First-principles data

With PET-OMAD-S (machine-learned potential), we obtain for intermetallic Ta9Sn2Pb in No. 12 (-3.6% biaxial strain in the (100) plane, other dimensions held) a lowest q = 0 optical phonon frequency ν_opt (minus sign if imaginary) of 42.91 cm^-1. With HSE06, we obtain for cubic Laves phase NbCr2 (+0.8% uniaxial strain along [001]) a lowest q = 0 optical phonon frequency ν_opt (minus sign if imaginary) of 196.3 cm^-1. Calculations on AuSb (gold antimonide) in No. 11 with PBEsol yield a lowest q = 0 optical phonon frequency ν_opt (minus sign if imaginary) of 41.36 cm^-1. Calculations on NaLa2TaO6 (sodium lanthanum tantalum oxide) in No. 14 (+2.25% shear strain between [010] and [100]) with HSE06 yield a lowest q = 0 optical phonon frequency ν_opt (minus sign if imaginary) of 59.03 cm^-1. Calculations on B5N4P in No. 82 with PBEsol yield a lowest q = 0 optical phonon frequency ν_opt (minus sign if imaginary) of 496.3 cm^-1, a mean electronic dielectric constant ε_∞ of 5.840, a lattice thermal conductivity (κ_xx + κ_yy + κ_zz)/3 at 300 K of 212.3 W/(m K), a lattice thermal conductivity perpendicular to the c axis at 300 K of 208.0 W/(m K), a c-axis lattice thermal conductivity at 300 K of 220.9 W/(m K) and a directionally averaged lattice thermal conductivity at 300 K without isotope scattering of 245.0 W/(m K). With r²SCAN, we obtain for Si (silicon) in No. 11 a lowest q = 0 optical phonon frequency ν_opt (minus sign if imaginary) of 90.80 cm^-1. With PET-OMAD-S (machine-learned potential), we obtain for InAl3P3Sb in No. 25 (+3% biaxial strain in the (001) plane) a lowest q = 0 optical phonon frequency ν_opt (minus sign if imaginary) of 63.23 cm^-1. Calculations on Ta2Ti2Ru in I4/mmm with MACE-MPA-0 (machine-learned potential) yield a lowest q = 0 optical phonon frequency ν_opt (minus sign if imaginary) of 78.56 cm^-1. Calculations on intermetallic Ta5Ru in No. 65 (+4.5% uniaxial strain along [100]) with r²SCAN yield a lowest q = 0 optical phonon frequency ν_opt (minus sign if imaginary) of 102.9 cm^-1. With HSE06, we obtain for NbMoSi2C4 in P3m1 (at 4 GPa) a lowest q = 0 optical phonon frequency ν_opt (minus sign if imaginary) of 76.35 cm^-1. Calculations on TiSi3C4 in No. 25 (+0.5% biaxial strain in the (001) plane) with r²SCAN yield a lowest q = 0 optical phonon frequency ν_opt (minus sign if imaginary) of 207.1 cm^-1, a mean electronic dielectric constant ε_∞ of 9.184 and a long-wavelength index of refraction (isotropic average) of 3.031. With PBEsol, we obtain for Hg2Zn4S3Se3 in P3m1 (+1% uniaxial strain along [0001]) a lowest q = 0 optical phonon frequency ν_opt (minus sign if imaginary) of 22.22 cm^-1. Calculations on Ga2AlBP4 in No. 156 (-1.5% biaxial strain in the (10-10) plane) with HSE06 yield a lowest q = 0 optical phonon frequency ν_opt (minus sign if imaginary) of 69.42 cm^-1. Calculations on beta-MoB in Cmcm (-1.6% biaxial strain in the (001) plane) with MACE-MPA-0 (machine-learned potential) yield a lowest q = 0 optical phonon frequency ν_opt (minus sign if imaginary) of 191.1 cm^-1. Calculations on α-germanium nitride (-2.4% uniaxial strain along [11-20]) with PBEsol yield a lowest q = 0 optical phonon frequency ν_opt (minus sign if imaginary) of 110.2 cm^-1, a mean electronic dielectric constant ε_∞ of 5.165 and a long-wavelength index of refraction (isotropic average) of 2.273. When unstrained Ge3N4 (Fd-3m) is measured, the refractive index is 2.4 (Brillouin scattering combined with laser ultrasonics). Calculations on CaScSeS in R3m with r²SCAN yield a lowest q = 0 optical phonon frequency ν_opt (minus sign if imaginary) of 173.8 cm^-1.